Cd₃ZnSe₄ (space group P2₁) by PET-OMAD-S+D3(BJ) (machine-learned potential) => wavenumber of the lowest-lying optical phonon at the Brillouin zone centre (negative if imaginary) 29.44 cm^-1
TaNb2Se6 (space group C2/m), -3% biaxial strain in the (001) plane by PBE+D3(BJ) => calculated bandgap energy 0.00 eV
CdPtCl6 (space group R-3) by GGA-PBE => E_form -0.84 eV atom⁻¹
DyNiSn (space group Pnma) by GGA-PBE => unit-cell edge length a 7.135 angstrom, unit-cell parameter b 4.460 angstrom, c-axis length 7.666 angstrom; vs experiment: a = 7.101, b = 4.45, c = 7.646 Å (polycrystal, powder XRD, on the paper's own axes)
SnC (space group I-4m2) by PET-OMat-S (machine-learned potential) => V/N 17.0 Å³ per atom
ScSbSeTe₂ (space group R3m) by PBE+D3(BJ) => V/N 27.7 Å³ per atom
Pb₂TiMnO₆ (space group Fm-3m) by GGA-PBEsol (remark: not the ground state; doubtful) => me* 0.68 m0
ThBi₂ (space group P4/nmm), at 2 GPa by r²SCAN (remark: without LO-TO splitting) => ω_max(Γ) 117 cm^-1
SrSnZr₂O₆ (space group Pmm2) by HSE06@PBE => calculated minimum direct band gap 4.227 eV
GeSi₂ (space group C2/m), +3.6% [100] uniaxial strain by MACE-MPA-0 (machine-learned potential) (remark: without LO-TO splitting) => ω_max(Γ) 398 cm^-1
MgZnSiGeO6 (space group R3), +0.5% uniaxial strain along [0001] by GGA-PBE => energy relative to the unstrained structure 0.136 meV per atom, uniaxial tensile stress (negative in compression) 1.269 GPa
Li3Cu5O4 (space group C2) by MACE-MPA-0 (machine-learned potential) => GH 14.98 GPa, E_VRH 42.31 GPa, isotropic Poisson ratio (VRH) 0.412, polycrystalline longitudinal elastic wave velocity vl 4.832 km/s, polycrystalline shear wave velocity 1.865 km/s, elastic Debye temperature θD 268.2 K
YTiO3 (space group Pm-3m) by GGA-PBE => V/N 11.7 Å³ per atom; vs experiment: YTiO3 (Pnma): volume 11.47 Å³/atom (127 K, diffraction)
GaBi (space group F-43m), on the lattice of GaSb by PBE+D3(BJ) => GH 22.73 GPa, E_VRH 61.14 GPa, C11 84.85 GPa, C12 56.09 GPa, C44 30.90 GPa, isotropic Poisson ratio (VRH) 0.345
NbWTe₄ (space group Pmn2₁), -1.2% isotropic strain within the (100) plane by PBE+D3(BJ) => calculated bandgap energy 0.00 eV
InAs (space group P4/nmm) by vdW-DF-cx => average vF 5.149 10⁵ m/s